Simulation summary

- Sr₂PdO₃ (Immm), +1.5% biaxial strain parallel to (100): PBE unit cell dimension a 3.553 Å, b lattice parameter 4.093 Å, unit-cell edge length c 13.08 Å, mass density 5.755 g/cm^3, average nearest-neighbor distance 2.222 Å, minimum distance from O to its nearest neighbors 2.047 Å; vs expt.: Sr2PdO3 (Immm): a = 3.531 Å (295 K, powder X-ray diffraction, on the paper's own axes); unstrained Sr2PdO3 (Immm): density = 6.06 g/cm³ (X-ray density, X-ray powder diffraction)
- W₂MoReSe₈ (Pm), under uniaxial strain of -1.2% in the [100] direction: PBE+D3(BJ) N(E) within ~0.4 eV of EF 0.296 states/eV per atom, elastic strain energy 1.742 meV/atom, stress along the uniaxial loading direction (positive for tension) -2.213 GPa
- 2H-Si, under uniaxial strain of -0.5% in the [11̄00] direction: PW91 lowest zone-center optical phonon frequency (negative if imaginary) 103.4 1/cm
- Nb₂O₅ (I4/mmm): PBE0@PBE calculated minimum direct energy gap 3.572 eV; vs expt.: Nb2O5 (orthorhombic T-phase, Pbam): band gap = 3.42 eV (powder, UV-vis spectroscopy)